Calculated properties

PBEsol run on MgMnO2 in C2/m finished: magnetic moment = 0.00 μB/atom
PBE run on YFe3 in R-3m, (0001) in-plane biaxial strain of +1.6% finished: strain component in the direction normal to (0001) = -0.984 %
PBE+D3(BJ) run on Ta4SSe7 in P3m1 finished: volume per atom = 20.8 Å³ per atom
PBE run on TaZrN in P4/nmm finished: volume per atom = 14.9 Å³ per atom
LDA run on monoclinic Li2MnO3, under uniaxial strain of +1.6% in the [010] direction, other dimensions fixed (remark: doubtful) finished: electron band mass = 3.88 m_e
MACE-MPA-0+D3(BJ) (machine-learned potential) run on Y2Sc3GaN6 in Cm finished: shear modulus (VRH average) = 107.2 GPa, Young's modulus (Voigt–Reuss–Hill average) = 265.3 GPa, ν_VRH = 0.237, polycrystalline longitudinal sound velocity = 7.646 km/s, S-wave velocity of the polycrystalline material = 4.488 km/s, Debye temperature (elastic) = 644.8 K
PBE run on NiHI in P63/mmc, at the lattice parameters of VHI (remark: doubtful) finished: average DOS within approximately ±0.2 eV of the Fermi level = 0.746 states/eV per atom
LDA run on HfSnO4 in Cmmm finished: low-frequency dielectric constant = 17.2
PBE run on WMoS2Se2 in P3m1, pressurized to 1.5 GPa finished: orientationally averaged effective hole mass (harmonic average) = 0.743 m_e
PBEsol run on cubic WO3, (001) in-plane biaxial strain of +1% finished: volume per atom = 14.0 Å³ per atom; vs measured: unstrained WO3 (P21/c): volume 13.22 Å³/atom (diffraction)
PBEsol run on LaAuAl3 in I4mm, pressurized to 1.5 GPa finished: volume per atom = 20.1 Å³ per atom
PBE run on Pb2Si4C3Ge3 in P3m1, pressurized to 1 GPa finished: average DOS within approximately ±0.4 eV of the Fermi level = 0.219 states/eV per atom
PBE+U run on Co2Bi2Cr2O9 in P21/c finished: volume per atom = 14.2 Å³ per atom
PET-MAD-S 1.6 (machine-learned potential) run on fluorite-type CoSi2 finished: volume per atom = 12.5 Å³ per atom; vs measured: volume 12.87 Å³/atom (diffraction)
GFN1-xTB (tight binding) run on HfV4C3 in P63/mmc, pressurized to 5 GPa (remark: doubtful: it relaxed to a cell whose proportions differ from the given one's by over 8%) finished: volume per atom = 10.5 Å³ per atom
PBEsol run on CoPdSi2 in P21 finished: lattice constant a = 4.590 angstrom, cell length b = 4.613 angstrom, lattice constant c = 4.606 angstrom, volumetric mass density = 7.548 g cm⁻³, ⟨d_NN⟩ = 2.379 angstrom, β angle of the conventional unit cell = 91.83 degrees
PBEsol run on BaSrNiAsO6 in F-43m, +3% uniaxial strain along [001], other dimensions held finished: strain energy = 7.001 meV per atom, uniaxial normal stress (compression negative) = 6.039 GPa
PBEsol run on Ruddlesden-Popper Sr2SnO4 in I4/mmm, +2.4% biaxial strain in the (100) plane, other dimensions held (remark: without LO-TO splitting) finished: highest Γ-point phonon frequency = 690 cm⁻¹
PBEsol run on Ta2O5 in Pmm2, under uniaxial strain of +3% in the [010] direction, other dimensions fixed finished: orientationally averaged effective hole mass (harmonic average) = 1.867 m_e, strain energy = 9.420 meV per atom, uniaxial normal stress (compression negative) = 8.057 GPa
MS2 run on hcp Hf in P63/mmc finished: volume per atom = 21.6 Å³ per atom; vs measured: volume 22.38 Å³/atom (diffraction)
revPBE+SOC run on GeS, sheet, -0.75% uniaxial strain along a shortest lattice vector finished: calculated direct gap E_g,dir = 1.902 eV
SevenNet-l3i5 (machine-learned potential) run on In2HfZrSi2 in P-3m1 finished: ΔE_f = -0.03 eV atom⁻¹
CHGNet 0.3.0 (machine-learned potential) run on CoHg5O6 in P3m1 (remark: doubtful: it relaxed to a cell whose proportions differ from the given one's by over 8%; without LO-TO splitting) finished: highest Γ-point phonon frequency = 415 cm⁻¹
PET-OMAD-S+D3(BJ) (machine-learned potential) run on Ga2PAs in P3m1, at the lattice parameters of In2PAs finished: shear modulus (VRH average) = 31.65 GPa, Young's modulus (Voigt–Reuss–Hill average) = 64.76 GPa, elastic stiffness c11 = 67.67 GPa, elastic stiffness c12 = 4.32 GPa, elastic stiffness c13 = -3.36 GPa, elastic stiffness c33 = 73.19 GPa
LDA run on ZrPtSe4 in P2/m, ε_[100] = -1.5%, uniaxial finished: volume per atom = 21.3 Å³ per atom
PBE run on Sc2Se2Te, two-dimensional structure, biaxially strained in plane by +1.5% (remark: doubtful) finished: conduction band minimum below the vacuum level = 4.86 eV
r2SCAN run on V2Sb3O8 in C2/c finished: highest spin magnetic moment among all atomic sites = 1.500 μB
GW (G₀W₀@PBE) run on PbBr2 in Cmce, +1% biaxial strain in the (001) plane, other dimensions held finished: calculated direct gap E_g,dir = 3.821 eV; vs measured: unstrained PbBr2 (Pnma): optical gap 3.97 eV (8 K, polarized reflectance)
rSCAN run on TaZr4Ti3Si8 in Pm finished: calculated band gap = 0.00 eV
PBEsol+U run on SrBaZr2O6 in Amm2 finished: calculated band gap = 3.18 eV
HSE06@PBE run on SnSi7C8 in P3m1, +1.6% biaxial strain in the (0001) plane finished: calculated direct gap E_g,dir = 3.726 eV
rSCAN run on B2 CoFe finished: ΔE_f = -0.22 eV atom⁻¹